Calculated properties

Crystal; Space group; System; Method; Remark; Result; observed
ZrSi5N8; I-4; -; GGA-PBEsol; doubtful; harmonic mean of the directional hole effective masses 1.602 m_0; -
In2CTe; R3m; ε_biax = +2% in the (0001) plane; GGA-PBE; -; frequency of the lowest Γ-point optical mode (negative values denote imaginary frequencies) 54.95 cm-1; -
HfSnSi2O8; P2; ε_biax = -1% in the (010) plane; GGA-PBE; -; cell volume per atom 11.2 Å³ per atom; -
FeNi2; I4/mmm; -; GGA-PBEsol; without LO-TO splitting; maximum zone-center phonon frequency (no LO-TO splitting) 297 cm-1; -
rocksalt GaAs; Fm-3m; -; PET-OMAD-S (machine-learned potential); -; ΔEf -0.05 eV/atom; GaAs (F-43m): formation enthalpy -71 kJ/mol (298 K)
1T-FeI2; -; uniaxial strain ∥ [11-20]: +2%, transverse dimensions constant; r²SCAN+rVV10; -; "DOS near EF (about ±0.4 eV) 0.767 states/eV per atom; largest local magnetic moment (spin contribution) 3.513 μ_B; elastic strain energy 2.246 meV per atom; uniaxial stress σ (positive in tension) 1.167 GPa"; unstrained FeI2 (P-3m1): ordered moment 3.7 μB (for Fe)
BaSrTi2O6; P4/mmm; -; GGA-PBEsol; -; "frequency of the lowest Γ-point optical mode (negative values denote imaginary frequencies) -122.8 cm-1; mean clamped-ion dielectric constant 6.562; isotropically averaged refractive index n(λ → ∞) 2.562; Δn (ne − no) 0.002"; Ba0.5Sr0.5TiO3 (alloy, Pm-3m): electronic permittivity 5.43 (298 K, square of refractive index, film deposited at 25% OMR, refractive index squared), refractive index 1.97 (film, at 800 nm)
ZrSnSe3Te; -; sheet; LDA; -; DOS near EF (about ±0.2 eV) 0.174 states/eV per atom; -
rocksalt MgS; -; -; GGA-PBEsol; -; cell volume per atom 17.4 Å³ per atom; volume 17.61 Å³/atom (diffraction)
ordered Cd0.2Zn0.8S; R3m; -; GGA-PBEsol; -; effective mass of electrons 0.16 m_0; -
PbSi5N8; R-3m; -; GFN1-xTB (tight binding); -; cell volume per atom 9.8 Å³ per atom; -
ordered AlAs0.5Sb0.5; R3m; ε_biax = +1.5% in the (0001) plane; PBE+D3(BJ); without LO-TO splitting; maximum zone-center phonon frequency (no LO-TO splitting) 356 cm-1; -